Computed values

## tetragonal ordered Nb0.25Ta0.75 in No. 123
SevenNet-0 (machine-learned potential) results
elastic stiffness coefficient c44: 6.25 GPa
Poisson's ratio νH in the Hill approximation: 0.473
polycrystalline P-wave velocity: 3.778 km s⁻¹
shear sound speed (polycrystalline): 0.856 km s⁻¹
Debye temperature derived from elastic moduli: 110.5 K
experimental value: Nb0.25Ta0.75 (alloy, Im-3m): Debye temperature 260 K

## tetragonal PbSnO2S in No. 123
PBEsol results
remark: doubtful
density of states within about 0.2 eV of the Fermi energy: 0.060 states/eV per atom

## orthorhombic HfGeSi2O8 in No. 71, at the lattice parameters of HfSnSi2O8
r2SCAN results
hole effective mass (harmonic mean over directions): 1.596 m_e

## In5GaAs6 in P-4m2
r2SCAN results
remark: doubtful: the gap is so narrow that the bands may be crossed or inverted
theoretical energy gap: 0.1 eV

## orthorhombic KLiPdBr4 (potassium lithium palladium bromide) in No. 47
PET-OMAD-S (machine-learned potential) results
lowest optical phonon frequency at Γ (imaginary shown as negative): -113.7 1/cm

## hexagonal AlP (aluminum phosphide) in No. 187, under an applied pressure of 2 GPa
LDA results
average volume per atom: 16 Å^3/atom

## rutile GeO2 in P42/mnm, +1.2% biaxial strain in the (001) plane
PBEsol results
average volume per atom: 10 Å^3/atom
experimental value: unstrained GeO2 (P42/mnm): volume 9.26 Å³/atom (diffraction)

## L10 AuCu
revPBE+D3(BJ) results
density of states within about 0.2 eV of the Fermi energy: 0.313 states/eV per atom
average electron speed at the Fermi level: 11.23 10⁵ m/s